DFT results

| compound | symmetry | case | experiment | method | calculated smallest direct gap [eV] |
|---|---|---|---|---|---|
| GaBAs2 | R3m | - | - | DFT-HSE06 | 1.104 |
| ottemannite Sn2S3 | - | ε_biax = -1.5% in the (001) plane | - | DFT-HSE06 | 1.403 |
| Mg2Cd2HgTe5 | R3m | ε_biax = -2.4% in the (0001) plane | - | GW (G0W0@r2SCAN) | 1.484 |
| ε-InSe | - | - | band gap 1.31 eV (4 K, near-band-edge photoluminescence peak) | rev-vdW-DF2 | 0.147 |
| AsF4 | P1 | at 4.5 GPa | - | HSE06+D3(BJ) | 7.133 |
| Ba4PI4Br | C2/m | (100) in-plane biaxial strain of +1.6%, no out-of-plane cell relaxation | - | DFT-PBEsol | 1.647 |
| Pb4CdS5 | R-3m | on the lattice of Pb4CdSe5 | - | optB88-vdW | 0.756 |
| CdHgZn2S4 | R3m | -4.5% strain along [11-20], no Poisson relaxation | - | DD-r2SCANH | 1.954 |